DFT results

Within PBE0@PBE, a sheet of PbBr2 is found to have an ionization energy of 8.0 eV.
Sc2Hf5ZrN2 (space group Amm2) (-1.5% biaxial strain in the (100) plane) was studied in PBE, where its density of states within about 0.2 eV of the Fermi level equals 0.648 states/eV per atom, its energy relative to the unstrained cell equals 7.000 meV/atom and its mean in-plane stress, positive in tension equals -4.085 GPa.
A nanosheet of MoSe3TeW was studied in HSE03 (remark: doubtful), where its ionization energy equals 5.5 eV.
Within MS2, GaGeLaPt2 (space group Pmm2) is found to have a density of states within about 0.2 eV of the Fermi level of 0.539 states/eV per atom.
GaIn3Se4 (space group I422) was studied in SCAN (remark: doubtful: the gap is so narrow that the bands may be crossed or inverted), where its calculated smallest direct gap equals 0.041 eV.
Within PBE, BaFeGe (space group Pnma) is found to have a lattice constant a of 6.105 Å, a lattice constant b of 4.262 Å and a lattice constant c of 12.32 Å.
Mn3Pt (space group P6_3/mmc) (under uniaxial strain of +3% in the [1-100] direction) was studied in r²SCAN (remark: doubtful: it includes the strain energy of another functional's geometry), where its energy relative to the unstrained cell equals 1.165 meV/atom.
Within PBE+D3+SOC, CuPt-ordered Ga2PAs (space group R3m) (-2% uniaxial strain along [11-20]) is found to have a calculated smallest direct gap of 0.682 eV. Measurements on GaP0.5As0.5 (alloy, F-43m) find a smallest direct gap of 2.04 eV (polycrystal, 1e+17 carriers per cm³, 300 K, electroreflectance).
Within PBE, Al5CoTaTi (space group P4/mmm) is found to have a volume of 15 Å³ per atom.
Within r²SCAN, GeSb2SeTe3 (space group Imm2) (P = 1 GPa) is found to have a volume of 31 Å³ per atom.
Within HSE06, C2SiSn (space group P3m1) (ε_biax = -1.2% in the (0001) plane) is found to have a calculated smallest direct gap of 2.433 eV.
Al2BiLaO6 (space group R3) was studied in PET-OMat-S (machine-learned potential), where its bulk modulus equals 156 GPa.
Within PBE+D3(BJ), Mo3S3Se5W (space group P3m1) (ε_biax = -1.5% in the (0001) plane) is found to have a volume of 18 Å³ per atom.
Within PBE+rVV10L, a nanosheet of Ga2MnS4 (in-plane strain: +2.25%, biaxial) is found to have a calculated band gap of 0.0 eV.
H2CdO2 (space group P-3m1) (-2.4% biaxial strain in the (0001) plane) was studied in r²SCAN+D4 (remark: without LO-TO splitting), where its highest zone-center phonon equals 3783 cm⁻¹. In experiments on unstrained H2CdO2 (P-3m1), the highest zone-centre phonon is 3607 cm⁻¹ (powder, infrared absorption).
rock-salt PbS was studied in PBEsol (remark: without LO-TO splitting), where its highest zone-center phonon equals 69 cm⁻¹. Measurements on it find a highest zone-centre phonon of 65.04 cm⁻¹ (300 K, zone-centre TO phonon).